When platinum (Pt) is calculated with r2SCAN+SOC, the calculated band gap is 0.0 eV. Measurements on it find a band gap of 0 eV (a metal, no gap).

We ran PET-OMAD-S (machine-learned potential) on Zr3C2 in R-3c and found that its bulk modulus is 163 GPa.